Computed values

With DFT (r2SCAN), we obtain for Co2 S4 Zn1 (Pnma) a net spin moment of 0.00 μ_B/atom.
With r²SCAN+rVV10, we obtain for F4 Mn1 Na1 (P2$_1$/c) (remark: the magnetic order is undecided) a maximum on-site magnetic moment of 3.23 Bohr magnetons, a saturation magnetisation μ_0M_s of 0.62 T and an energetic preference for ferromagnetism over the lowest-lying alternative ordering of 0.0 meV per magnetic atom. When it is measured, the ordered moment is 3.5 μB (for Mn, 4 K, neutron powder diffraction).
Calculations on Cd3 Li1 Rb1 S4 (R3m) with DFT (r2SCAN) yield a volumetric mass density of 4.13 g/cm³, a decomposition energy (negative if stable) of 21 meV per atom and an energy of cohesion of 2.95 eV per atom.
With DFT (r2SCAN), we obtain for PaSi2 (I41/amd) (no spin) a B$_0$ of 140 GPa.
Calculations on Gd1 Pb1 Y1 (P6$_3$/mmc) with DFT (r2SCAN) yield a volume per atom of 28.9 Å^3/atom.
Calculations on Br1 H2 Tb1 (R$\bar{3}$m) with r²SCAN+rVV10 yield a shear modulus of 25 GPa and a Young's modulus of elasticity of 63 GPa.
With hybrid DFT (HSE06), we obtain for TlCdF3 (R-3c) a volume per atom of 17.4 Å^3/atom.
With DFT (r2SCAN), we obtain for Ag2 Cs2 F9 (P422) a theoretical E$_{gap}$ of 1.11 eV.
Calculations on SrZnSiO4 (Cc) with DFT-PBE yield a volumetric mass density of 4.16 g/cm³, a decomposition energy (negative if stable) of 30 meV per atom and an energy of cohesion of 5.37 eV per atom.
Calculations on beta-zinc oxalate with DFT (r2SCAN) yield a volumetric mass density of 3.50 g/cm³, a decomposition energy (negative if stable) of 81 meV per atom and an energy of cohesion of 5.35 eV per atom.
With r²SCAN+rVV10, we obtain for In2S (P-3m1) a net spin moment of 0.00 μ_B/atom.
With DFT-PBE, we obtain for Cs3Lu2Br9 (P-3m1) a volumetric mass density of 4.46 g/cm³ and an energy of cohesion of 3.50 eV per atom.
Calculations on Br4 K1 Rb1 Zn1 (Cmcm) with DFT (r2SCAN) yield an E$_f$ of -1.60 eV per atom.
With rev-vdW-DF2, we obtain for Be1 Te1 Zr1 (R$\bar{3}$m) a net spin moment of 0.00 μ_B/atom.
Calculations on Bi1 Ni3 O6 (Cmcm) with r²SCAN+rVV10 yield an E$_f$ of -1.10 eV per atom.
With DFT (r2SCAN), we obtain for CsYbBr3 (Pm-3m) a volumetric mass density of 4.87 g/cm³, a decomposition energy (negative if stable) of -22 meV per atom and an energy of cohesion of 3.52 eV per atom.
Calculations on Cl1 O4 W1 Y1 (C2/m) with DFT (r2SCAN) yield an E$_f$ of -2.84 eV per atom.
Calculations on Li3Ba2TaN4 (C2/c) with DFT (r2SCAN) yield an E$_f$ of -1.03 eV per atom.
With PET-OMat, we obtain for FeVMoO7 (R3) a MLIP-predicted thermal pressure coefficient αK_T at room temperature of 0.41 MPa/K.
Calculations on Ir1 Mn2 Rh1 (P4/mmm) with DFT-PBE yield a volume per atom of 13.3 Å^3/atom.
Calculations on Cr1 Lu1 Se3 (Fddd) with r²SCAN+rVV10 yield a CBM spin splitting of 0.04 eV.
With r²SCANh, we obtain for Ca2 H4 Ru1 (P4$_2$/mnm) an E$_f$ of -0.60 eV per atom.
Calculations on tungsten tetrachloride (C2) with r²SCAN+U+rVV10 yield an E$_f$ of -0.97 eV per atom. As measured, WCl4 (C2/m) has a formation enthalpy of -443.08 kJ/mol (298 K).
With hybrid DFT (HSE06), we obtain for Ge1 In1 Sn1 Te1 (R$\bar{3}$m) a theoretical E$_{gap}$ of 0.52 eV.
With r²SCAN+rVV10, we obtain for As3 Tl1 Zn4 (R$\bar{3}$m) a net spin moment of 0.00 μ_B/atom.
With r²SCAN linear response, mean field, we obtain for barium monoferrite (BaFe$_2$S$_4$) a mean-field T_N from linear-response exchange constants of 2170 K.
With r²SCAN+U, we obtain for O8 V5 (C2/m) an E$_f$ of -2.45 eV per atom.
Calculations on BaAgP (P63/mmc) with DFT-PBEsol yield a theoretical E$_{gap}$ of 0.00 eV.
With DFT (LDA), we obtain for KAuO2 (Immm) (compare: structure) a V$_0$ (LDA) of 17.45 Å^3/atom and an E$_f$ (LDA) of -1.021 eV per atom. In the lab, KAuO2 (Pmmm) shows a volume of 15.75 Å³/atom (diffraction).
Calculations on Na2 O5 Si1 Sn1 (P4/nmm) with DFT (r2SCAN) yield a volumetric mass density of 4.09 g/cm³, a decomposition energy (negative if stable) of 38 meV per atom and an energy of cohesion of 4.99 eV per atom.
With DFT (r2SCAN), we obtain for CsK2RhF6 (R3m) a volume per atom of 18.1 Å^3/atom.
With r²SCAN+rVV10, we obtain for vanadium diiodide (Fd$\bar{3}$m) a volumetric mass density of 5.29 g/cm³, a decomposition energy (negative if stable) of -162 meV per atom and an energy of cohesion of 3.46 eV per atom. In experiments on VI2 (CdI2 type, P-3m1), the density is 5 g/cm³ (293 K, pyknometry). In experiments on VI2 (P-3m1), the cohesive energy is 3.4 eV per atom (heats of formation).